First-principles data

crystal	space group	case	method	result	expt.
monoclinic sodium carbodiimide	C2/m	-	HSE06 hybrid DFT	computed Eg^dir 4.72 eV	-
orthorhombic ScMoFeRu3Ga2	Cmme	double counting: fixed, bands: pbesol, kelvin: 600	PBEsol+DMFT at 600 K with a fixed double counting, paramagnetic	energy gap from paramagnetic DMFT 0.0 eV; DFT+DMFT mass enhancement factor 1.46; Sommerfeld coefficient γ per formula unit from DMFT 20.0 mJ/(mol K²); maximum persistent local moment μ_loc (one Cartesian component, paramagnetic DMFT) 0.71 μ_B; largest DMFT instantaneous local moment m_inst along the spin quantisation axis 1.88 μ_B	-
cubic FeBe3H4(310) surface	P-43m	without spin polarization	GGA-PBEsol	ionization energy 4.95 eV	-
ZrVP	P-62m	double counting: fixed, bands: pbesol, kelvin: 600	PBEsol+DMFT at 600 K with a fixed double counting, paramagnetic	energy gap from paramagnetic DMFT 0.0 eV; DFT+DMFT mass enhancement factor 1.65; Sommerfeld coefficient γ per formula unit from DMFT 16.8 mJ/(mol K²); maximum persistent local moment μ_loc (one Cartesian component, paramagnetic DMFT) 0.78 μ_B; largest DMFT instantaneous local moment m_inst along the spin quantisation axis 2.02 μ_B	-
monoclinic trizirconium tetranitride	C2/m	without spin polarization	r2SCAN meta-GGA	atomic volume 13.6 Å3/atom	Zr3N4 (I-43d): volume = 10.94 Å³/atom (diffraction)
FeB-type titanium monosilicide	Pnma	-	PBEsol+DMFT at 600 K with a fixed double counting, paramagnetic	energy gap from paramagnetic DMFT 0.0 eV; DFT+DMFT mass enhancement factor 1.20; Sommerfeld coefficient γ per formula unit from DMFT 1.4 mJ/(mol K²); largest DMFT instantaneous local moment m_inst along the spin quantisation axis 1.64 μ_B; maximum persistent local moment μ_loc (one Cartesian component, paramagnetic DMFT) 0.10 μ_B	band gap = 0 eV (metallic, no gap)
tetragonal CeScCdH7	P4/nmm	-	r2SCAN+rVV10	formation energy from the elements -0.39 eV/atom	-
orthorhombic K2Fe3O4	Ibam	start: HSE06	G0W0 from HSE06	bandgap from single-shot GW on top of HSE06 1.79 eV; minimum direct quasiparticle gap within a single spin channel (G_0W_0, HSE06 starting point) 1.84 eV; exchange splitting of the conduction band minimum from G0W0 on top of HSE06 0.00 eV; exchange splitting of the valence band maximum from G0W0 on top of HSE06 0.00 eV	-